Calculated properties

Formula, Space group, Case, Method, Result, observed
orthorhombic Mo3WS8, No. 25, -, GW (G0W0 from PBE), theoretical direct band gap 1.807 eV, -
monoclinic Ga2Al2GeO8, No. 8, uniaxially strained by +1% along [001], PBEsol, theoretical direct band gap 2.965 eV, -
monoclinic MnPS3, No. 12, -, PBE0, theoretical direct band gap 3.494 eV; largest atomic spin magnetic moment 4.392 μB, "band gap 2.94 eV (layered MPS3 structure, 5 K, optical), ordered moment 4.43 μB (monoclinic layered, antiferromagnetic, for Mn, neutron powder diffraction)"
monoclinic SnSiO4, No. 3, uniaxially strained by -1.5% along [010], PBE0@PBE, theoretical direct band gap 4.713 eV, -
tetragonal NaInTe2, No. 140, -, GLLB-SC, theoretical direct band gap 1.677 eV, -
cubic perovskite PbSnO3, Pm-3m, -, r2SCAN, theoretical direct band gap 3.304 eV, "PbSnO3 (Fd-3m): band gap 2.8 eV (powder, UV-vis diffuse reflectance)"
2H-CuGaO2, -, -0.8% (0001) biaxial strain, GW (G0W0 from PBEsol), theoretical direct band gap 2.677 eV, "unstrained CuGaO2 (Pna21): band gap 1.47 eV (powder, diffuse reflectance absorption edge)"
cubic Hf3N4, No. 220, -, r2SCAN+D3(BJ)-ATM, theoretical direct band gap 2.316 eV, "Hf3N4 (cubic (c-Hf3N4), I-43d): band gap 1.8 eV"
rhombohedral Pb6SnS7, No. 148, "under uniaxial strain of -3% in the [11-20] direction, other dimensions fixed", HSE06, theoretical direct band gap 0.381 eV, -
GeSiO4, Cm, -3% biaxial strain in the (100) plane, PBEsol, theoretical direct band gap 4.377 eV, -
tetragonal CdZnTe2, No. 115, -, B3LYP, theoretical direct band gap 2.093 eV, -
wurtzite CdS, P63mc, +2% biaxial strain in the (0001) plane, HSE06@PBE, theoretical direct band gap 1.913 eV, "unstrained CdS (wurtzite, P63mc): band gap 2.42 eV (at Γ)"